At the DFT (r2SCAN) level, a two-dimensional structure of MoW$_{2}$S$_{3}$Se$_{3}$ (uniaxial ΔL/L$_{0}$ = +3.6% along the in-plane direction orthogonal to a shortest lattice vector) shows an elastic strain energy of 14.54 meV per atom and a 2D uniaxial stress σ (positive in tension) of 4.178 N/m. At the DFT (PBEsol) level, ZrTaSi2 (space group P21/m) shows a mean Ta-site bond distance (CN = 7) of 2.679 Å. At the GFN1-xTB (tight binding) level, Pb$_{8}$Se$_{7}$Te (space group C2/m) shows a volume per atom of 26 Å^3/atom. According to DFT-LDA, 4H-ZnS has a volume per atom of 19 Å^3/atom. Measurements on it find a volume of 19.81 Å³/atom (4-layer polytype, diffraction). At the PW91 level, IrTiO$_{4}$ (space group Cmmm) (under +3.6% shear between [010] and [100]) shows a D(E) averaged from about 0.2 eV below to about 0.2 eV above E$_{F}$ of 0.384 states/eV per atom, an elastic strain energy of 1.315 meV per atom and a shear stress component of 1.105 GPa. At the MACE-MPA-0 (machine-learned potential) level, Al$_{2}$CuRh (space group P4/mmm) shows a lowest optical-branch frequency at the BZ center (negative for an imaginary mode) of 105.0 cm⁻¹. According to DFT (PBEsol), InVCSn (space group P3m1) has a total magnetic moment per atom of 0.1 μB per atom. According to DFT (PBE), SnSi4C5 (space group I-4m2) has a formation enthalpy of 0.0 eV per atom. According to DFT (PBEsol), LiF (space group Pm-3m) has a volume per atom of 8 Å^3/atom. In experiments on LiF (Fm-3m), the volume is 8.17 Å³/atom (diffraction). According to DFT (r2SCAN), LuYP$_{4}$C$_{4}$ (space group P4/m) has a formation enthalpy of 0.3 eV per atom. At the r2SCAN+rVV10 level, Sb$_{2}$Se$_{2}$Te (space group R-3m) (biaxial ε$_{∥}$ = +2%, (0001) plane) shows an elastic strain energy of 5.935 meV per atom and an average in-plane stress (σ$_{xx}$ + σ$_{yy}$)/2 (tensile > 0) of 1.618 GPa. At the DFT (PBE) level, ZrPbO$_{3}$ (space group Pnma) shows a volume per atom of 15 Å^3/atom. Experiment gives ZrPbO3 (Pbam) a volume of 14.27 Å³/atom (100 K, diffraction).